DFT results

| Compound | Symmetry | System | Functional | Remark | Result | lab value |
|---|---|---|---|---|---|---|
| ordered Ta0.5Nb0.5Co2 | F-43m | neutral vacant tantalum site, 24-atom host supercell | LAK | - | density of states within about 0.4 eV of the Fermi level 0.865 states/eV per atom; spin polarisation near the Fermi level -30.64 %; largest spin moment on one atom 1.991 μB | - |
| ZrNbN2 | P4/mmm | - | SevenNet-0 (machine-learned potential) | - | energy of mixing from ZrN and NbN in the Fm-3m structure -14.03 meV/atom | - |
| In3PAsSb(11-20) surface | P3m1 | 8.7 Å slab | PBE+D3(BJ) | - | electron affinity 3.86 eV | - |
| TaW2Mo2(010) surface | Fmm2 | 9.1 Å slab | PBE | - | work function 4.68 eV | - |
| Ga3PAs2 | P3m1 | carbon-on-phosphorus substitution, sublattice concentration 1/4 | PBE | doubtful | substitution energy 2.85 eV | - |
| MoWP2Br2 | - | sheet | PBEsol | doubtful | ionization potential 3.37 eV | - |
| ZnGeN2(11-20) surface | P3m1 | 8.0 Å slab | PBEsol | - | ionization potential 5.27 eV | - |
| BeZn2S2Se(010) surface | Imm2 | 22.2 Å slab | PBEsol | - | surface energy 0.56 J/m² | - |
| VO2 | - | film with its surfaces parallel to the (100) planes, approximately 11 Å thick, with Se on the outermost O sites | PBEsol | - | mean distance to the nearest neighbour 1.914 Å; height between the outermost atoms 12.49 Å; distance from a replaced site to the nearest atom of the rest of the film 2.419 Å | - |
| Rb3CsCl3I | Pm-3m | selenium-on-iodine substitution, sublattice concentration 1/4 | HSE03 | - | calculated widest gap near the Fermi level 3.149 eV; calculated gap between filled and empty levels 1.269 eV; net spin moment of the cell 1 μB; largest spin moment on one atom 0.514 μB | - |
| ordered InSe0.5S0.5(100) surface | Pmn2_1 | 4.1 Å slab | HSE06@PBE | - | calculated smallest direct gap 1.841 eV | - |
| ordered PtSi0.5Ge0.5 | Pmc2_1 | - | PBEsol | - | density of states within about 0.4 eV of the Fermi level 0.252 states/eV per atom; energy of mixing from PtSi and PtGe in the Pnma structure 14.10 meV/atom | - |
| GeBiSbTe4 | C2/m | 2D sheet, 1 ML | HSE06 | - | calculated smallest direct gap 1.279 eV | bulk GeBiSbTe4 (trigonal, R-3m): band gap = 0.2 eV |
| SrAg2Sn2 | I4/mmm | - | vdW-DF2 | - | density of states within about 0.2 eV of the Fermi level 0.411 states/eV per atom | - |
| fcc Fe(001) surface | Fm-3m | 3.5 Å slab | PBE | not the ground state | mean distance to the nearest neighbour 2.463 Å; distance between the film's outermost nuclei 1.883 Å; shortest distance between two atoms 2.463 Å | - |
| α-GeSe | Pnma | 2D sheet, 2 layers thick | r2SCAN | - | ionization potential 4.69 eV | GeSe (orthorhombic (GeS-type, Pnma)): ionisation energy = 5.47 eV (photoemission) |
| HfTiCSi(010) surface | Pmc2_1 | 4.8 Å slab | LDA | - | density of states within about 0.2 eV of the Fermi level 0.847 states/eV per atom | - |
| Li2PdGa | F-43m | - | PBE | - | density of states within about 0.2 eV of the Fermi level 0.370 states/eV per atom; mean Fermi velocity 8.472 10⁵ m/s | - |
| Ti4VCN4 | Immm | (001) surface, 7.4 Å film | r2SCAN | - | work function 3.19 eV | - |
| Ga3AsSb2(100) surface | I-4m2 | 4.2 Å slab | r2SCAN+D4 | - | ionization potential 5.01 eV | - |
| hübnerite (MnWO4) | - | (001) surface plane, 10.0 Å slab | PBE+U | - | ionization potential 6.10 eV | - |
| Al5GaN6(10-10) surface | P31m | 14.1 Å slab | PW91 | - | ionization potential 5.90 eV | - |
| ordered GaSe0.5S0.5 | R3m | 2D sheet, 1 ML | HSE06@PBE | doubtful | ionization potential 6.72 eV | - |
| Pd5PtGe3(010) surface | Amm2 | 11.5 Å slab | PBE | - | work function 4.50 eV | - |